Computed values

| Compound | Symmetry | Case | Functional | Remark | Result | lab value |
|---|---|---|---|---|---|---|
| Pb2TeO5 | #15 | - | Meep, on r2SCAN with the gap of HSE06 | - | metalens zone efficiency at 532 nm 49 % | - |
| SrSn3Se4 | #6 | - | HSEsol | - | formation enthalpy -0.88 eV atom⁻¹ | - |
| BaGa12O19 | P63mc | - | DFT (r2SCAN) | - | mass per unit volume 6.31 g/cm^3; decomposition energy ΔEd (compound minus competing phases) 0 meV per atom; atomization energy per atom 4.99 eV atom⁻¹ | - |
| SrMg2N2 | #164 | - | hybrid DFT (HSE06) | - | calculated band gap 2.88 eV | - |
| Ru2FeSi | #225 | - | r2SCAN, with independent particles | - | 193 nm k value of the film 1.69; refractive index n of the film at 193 nm 1.82 | - |
| GaAl3O6 | #148 | - | hybrid DFT (HSE06) | - | calculated minimum direct band gap 6.94 eV; bandgap calculated with spin–orbit coupling (SOC) 6.89 eV | GaAl3O6 (alloy, R-3c): band gap = 7.88 eV (film, XPS energy-loss onset) |
| Sc4Os7Ge6 | #229 | - | r2SCAN, from the optical spectrum | - | plasma frequency of the conduction electrons 2.43 eV | - |
| Pt5Ag7 | #164 | - | DFT (r2SCAN) | - | ratio of the two largest principal plasma energies (smaller/larger) 1; α_sol (flat surface) 29 %; visible light transmittance of a film 10 nm thick 31 %; −ε′/ε″ (633 nm) 0.74; reflectance at 633 nm 67 %; ΔR between polarizations at 633 nm 0 points | - |
| Sc2AsSe | #141 | - | DFT (r2SCAN) | - | calculated band gap 0.00 eV | - |
| Ce2CoSi2 | C2/m | (10-1) surface | DFT (r2SCAN) | - | work function 2.77 eV | - |
| CrGa2 | #15 | - | DFT (r2SCAN) | - | cell volume per atom 15.2 Å³/atom | - |
| Ag3O(20-21) surface | #162 | - | DFT (r2SCAN) | - | surface formation energy 0.96 J/m² | - |
| MnSb4O12 | #1 | - | hybrid DFT (HSE06) | without scattering by spins | HSE06 lattice thermal conductivity in the a direction at 300 K from the phonon BTE 15.55 W m-1 K-1; lattice thermal conductivity κb at 300 K from HSE06 BTE calculations 18.68 W m-1 K-1; BTE-predicted c-direction phonon thermal conductivity κph at 300 K in HSE06 11.91 W m-1 K-1; direction-averaged LTC in the isotopically pure limit at 300 K (phonon BTE at the HSE06 level) 15.38 W m-1 K-1; BTE-calculated κ_latt in the direction of easiest heat flow at 300 K (DFT-HSE06) 20.53 W m-1 K-1 | - |
| SnSi3O8 | P3221 | - | MPB, on r2SCAN with the gap of HSE06 | - | shortest wavelength with anomalous dispersion in a waveguide 762 nm | - |
| Sr3Ga2As4 | #15 | carriers: electrons | a model fitted to full electron-phonon transport (PBEsol, on bands fitted to HSE06's) | not converged | peak directionally averaged thermoelectric power factor for electrons, predicted by a model fit to full matrix elements 7.5 μW/(cm K²) | - |
| Sr2Cu15Zn2 | #166 | - | DFT (r2SCAN) | - | shear modulus of elasticity 39 GPa; Young's modulus E 105 GPa | - |
| Ti4ZnIn3 | P4/mmm | - | DFT (r2SCAN) | - | mass per unit volume 6.78 g/cm^3; decomposition energy ΔEd (compound minus competing phases) 6 meV per atom; atomization energy per atom 3.69 eV atom⁻¹; DOS at EF 0.36 per eV per atom | - |
| Mg2Sn3O8 | P63mc | - | DFT (r2SCAN) | - | K0 132 GPa | - |
| Y2AuGe | #38 | - | DFT (r2SCAN) | - | shear modulus of elasticity 49 GPa; Young's modulus E 125 GPa | - |
| La3BiO6(1 0 0) surface | #14 | - | DFT (r2SCAN) | - | surface formation energy 0.02 J/m² | - |
| Al2O3 | #12 | temperature: 300 | Boltzmann equation in PET-MAD, on a structure that the potential relaxed and DFT didn't | - | wave-like tunneling fraction of κL at 300 K from the Boltzmann transport equation with a machine learning potential 1.00 %; fractional four-phonon scattering rate Γ4/Γ_tot of heat-carrying phonons at 300 K from the Boltzmann transport equation (BTE) using an ML interatomic potential 3.0 %; phonon mean free path at which the normalized cumulative κL reaches 0.5 (BTE with an MLFF, T = 300 K) 44.3 nm; BTE-calculated a-axis lattice thermal conductivity κL at T = 300 K using a machine learning potential (MLP) 25.67 W m-1 K-1; κ_lat along the b axis at 300 K from the phonon Boltzmann equation with a machine-learned potential 45.47 W m-1 K-1; phonon thermal conductivity along the c axis at 300 K from the BTE with an ML potential 36.67 W m-1 K-1 | Al2O3 (corundum, R-3c): thermal conductivity = 30 W/(m K) (in the basal plane, 298 K), thermal conductivity = 0.33 W/(cm K) (along c, 298 K) |
| GaSnO2 | #166 | - | DFT (r2SCAN) | - | shear modulus of elasticity 62 GPa; Young's modulus E 163 GPa | - |
| cubic Cs2AgSbCl6 | - | - | r2SCAN+rVV10 | - | mass per unit volume 3.93 g/cm^3; decomposition energy ΔEd (compound minus competing phases) -14 meV per atom; atomization energy per atom 3.13 eV atom⁻¹ | - |
| Ba6Mg11F34 | #2 | - | DFT (r2SCAN) | - | phononic thermal conductivity κph parallel to the crystallographic a axis at 300 K from the BTE at the r2SCAN level 1.81 W m-1 K-1; b-axis κl at T = 300 K obtained by solving the BTE with the r²SCAN functional 1.83 W m-1 K-1; κL along c at 300 K (r2SCAN-BTE) 1.82 W m-1 K-1; r2SCAN BTE mean free path Λ50 at 50% thermal conductivity accumulation at 300 K 24.7 nm; average lattice thermal conductivity κL at 300 K without isotope scattering (Boltzmann transport equation, r2SCAN) 1.78 W m-1 K-1; four-phonon scattering rate of heat-carrying phonons normalized to their total rate at 300 K (Boltzmann equation, r2SCAN functional) 9.0 % | - |